Q: What does GFN1-xTB (tight binding) give for In6P5As [Pm] (+2% biaxial strain in the (001) plane)?
A: The volume is 27.5 Å³/atom.

Q: What does vdW-DF-C09 give for rhombohedral NbSSe [R3m, no. 160]?
A: The volume is 19.9 Å³/atom.

Q: What does DFT-LDA give for BaSc2B2O7 [R32]?
A: The volume is 17.0 Å³/atom.

Q: What does DFT (PBE) give for orthorhombic Ge3O8Si [Cmmm, no. 65] (under biaxial strain of +0.5% in the (001) plane)?
A: The volume is 9.4 Å³/atom.

Task: estimate the PBE+D3(BJ) result for trigonal MoSSe [P-3m1, no. 164].
Answer: volume 18.5 Å³/atom

Task: estimate the DFT (PBE) result for spinel Co2FeO4.
Answer: volume 9.6 Å³/atom

Q: What does DFT-LDA give for zinc-blende FeN [F-43m] (+1% biaxial strain in the (001) plane)?
A: The volume is 9.0 Å³/atom.
When unstrained FeN (F-43m) is measured, the volume is 9.99 Å³/atom (diffraction).

Q: What does Tersoff (force field) give for high quartz (O2Si) (under biaxial strain of +1.5% in the (0001) plane)?
A: The volume is 14.4 Å³/atom.
Experiment gives unstrained O2Si (P6222) a volume of 13.23 Å³/atom (diffraction).

Task: estimate the MACE-MPA-0 (machine-learned potential) result for monoclinic AlGaIn2N4 [Pm, no. 6] (under biaxial strain of +2% in the (010) plane).
Answer: volume 13.8 Å³/atom

Q: What does MACE-MPA-0 (machine-learned potential) give for hexagonal C2SiZr [P63mc, no. 186] (-1.5% uniaxial strain parallel to [0001])?
A: The volume is 13.3 Å³/atom.

Task: estimate the r2SCAN meta-GGA result for ThCr2Si2-type KNi2Se2 [I4/mmm, no. 139] (at 4.5 GPa).
Answer: volume 18.4 Å³/atom
When KNi2Se2 (I4/mmm) at ambient pressure is measured, the volume is 20.49 Å³/atom (300 K, diffraction).

Q: What does DFT (PBEsol) give for tetragonal Ag3Co3Sn2 [P4mm, no. 99] (at 10 GPa) (remark: doubtful)?
A: The volume is 14.2 Å³/atom.

Task: estimate the MACE-MPA-0 (machine-learned potential) result for tetragonal AgCsO [I4/mmm, no. 139] (at 2 GPa).
Answer: volume 26.1 Å³/atom
Experiment gives AgCsO (I4/mmm) at ambient pressure a volume of 26.96 Å³/atom (diffraction).

Task: estimate the DFT (PBE) result for tetragonal HfO4Zr [P4/mmm, no. 123].
Answer: volume 11.0 Å³/atom

Task: estimate the PET-OMat-S (machine-learned potential) result for Zr2CoNiIn [Cmmm].
Answer: volume 17.2 Å³/atom

Q: What does DFT (PBE) give for Sc2In3AlN6 [Fmmm] (Fmmm order with 50% unlike pairs)?
A: The volume is 11.8 Å³/atom.

Task: estimate the DFT (PBEsol) result for trigonal HfMoN4Ti2 [P3m1, no. 156] (at 3 GPa).
Answer: volume 9.8 Å³/atom

Q: What does MACE-MPA-0 (machine-learned potential) give for orthorhombic O9Pb3Ti2Zr [Cmm2, no. 35] (+2.4% uniaxial strain parallel to [010])?
A: The volume is 14.5 Å³/atom.

Q: What does rev-vdW-DF2 give for BiScO3 [P4mm]?
A: The volume is 14.5 Å³/atom.
Experiment gives BiScO3 (C2) a volume of 13.73 Å³/atom (diffraction).

Task: estimate the DFT (PBE) result for WVO4 [Cmmm].
Answer: volume 10.9 Å³/atom

Q: What does PBE+U give for tetragonal Cs2F6MnZn [P4/mmm, no. 123]?
A: The volume is 16.4 Å³/atom.

Q: What does PET-MAD-S 1.6+D3(BJ) (machine-learned potential) give for NbP [I41md] (-1.5% biaxial strain in the (100) plane)?
A: The volume is 15.4 Å³/atom.

Task: estimate the CHGNet 0.3.0 (machine-learned potential) result for MnS [R-3m] (+3% biaxial strain in the (10-10) plane).
Answer: volume 17.8 Å³/atom
Experimentally, unstrained MnS (F-43m) has a volume of 21.95 Å³/atom (diffraction).

Task: estimate the DFT (PBE) result for orthorhombic N3Nb2Ta [Immm, no. 71].
Answer: volume 11.0 Å³/atom

Q: What does PET-MAD-S 1.6 (machine-learned potential) give for orthorhombic O6Si2Zr [C222, no. 21]?
A: The volume is 17.0 Å³/atom.

Q: What does DFT (PBE) give for hexagonal N3Ta2V [P-6, no. 174]?
A: The volume is 10.9 Å³/atom.

Q: What does DFT (PBE) give for orthorhombic Fe3Sb8Tm4 [I222, no. 23]?
A: The volume is 23.4 Å³/atom.

Q: What does DFT (PBE) give for Ag [Fm-3m] (at 9 GPa)?
A: The volume is 16.5 Å³/atom.
In the lab, Ag (Fm-3m) at ambient pressure shows a volume of 17.05 Å³/atom (293 K, diffraction).

Task: estimate the GFN1-xTB (tight binding) result for rhombohedral Ga4InN5 [R3m, no. 160].
Answer: volume 13.7 Å³/atom

Q: What does vdW-DF-C09 give for monoclinic Al2B3GaN6 [Cm, no. 8] (+0.75% uniaxial strain parallel to [010])?
A: The volume is 9.0 Å³/atom.

Q: What does MACE-MPA-0+D3(BJ) (machine-learned potential) give for monoclinic Mn5O12Sb [C2/m, no. 12]?
A: The volume is 12.3 Å³/atom.

Task: estimate the DFT (PBEsol) result for columbite O2Ti.
Answer: volume 10.2 Å³/atom
Measurements on O2Ti (P42/mnm) find a volume of 10.38 Å³/atom (diffraction).